Q: What does DFT-r2SCAN give for orthorhombic BiTh2SbN2 in Pccm?
A: The average volume per atom is 24.2 Å³/atom.

Q: What does DFT-r2SCAN give for trigonal BeB2N2 in P3m1?
A: The calculated bandgap energy is 1.45 eV.

Q: What does Boltzmann equation in PBEsol give for calcite-type indium orthoborate (temperature: 300)?
A: The average κL (PBEsol, 300 K) is 14.73 W m⁻¹ K⁻¹.

Task: estimate the DFT-r2SCAN result for cubic Li2PtGa in F-43m.
Answer: planar-surface αs 21 %, quasi-static Q_LSPR (−ε1/ε2) at 633 nm 2.72, R at 633 nm 85 %, visible light transmittance of a film 10 nm thick 45 %, 633 nm reflectivity contrast between light polarizations 0 points and ratio of the second-largest to the largest principal plasma energy 1

Task: estimate the DFT-r2SCAN result for hexagonal CaCdSn in P-62m.
Answer: average volume per atom 26.5 Å³/atom

Q: What does DFT-r2SCAN give for cubic Pt2Si (diplatinum silicide) in Fm-3m?
A: The average volume per atom is 15.4 Å³/atom.
As measured, Pt2Si (I4/mmm) has a volume of 15.49 Å³/atom (diffraction).

Q: What does DFT-HSE06 give for tetragonal Pb2PoTe in P4/mmm?
A: The calculated bandgap energy is 0.65 eV.

Task: estimate the Boltzmann equation in PET-MAD, on a structure that the potential relaxed and DFT didn't result for orthorhombic AlGeF7 in Imma (temperature: 300).
Answer: mean phonon thermal conductivity κph at 300 K from the Peierls-Boltzmann equation with a learned interatomic potential 3.29 W m⁻¹ K⁻¹, lattice contribution to the thermal conductivity at 300 K, maximum over all directions (Boltzmann transport, machine-learnt potential) 4.38 W m⁻¹ K⁻¹, Boltzmann-transport lattice thermal conductivity κl along the poorest-conducting direction at 300 K from a machine-learned force field 1.87 W m⁻¹ K⁻¹, lattice thermal conductivity anisotropy ratio κ_max/κ_min at 300 K (BTE, machine-learned potential) 2.34, directionally averaged lattice thermal conductivity κL of the isotopically pure crystal at 300 K from the phonon BTE with an ML potential 3.30 W m⁻¹ K⁻¹ and mean relative phonon linewidth at 300 K (BTE, machine-learning potential) 2.1 %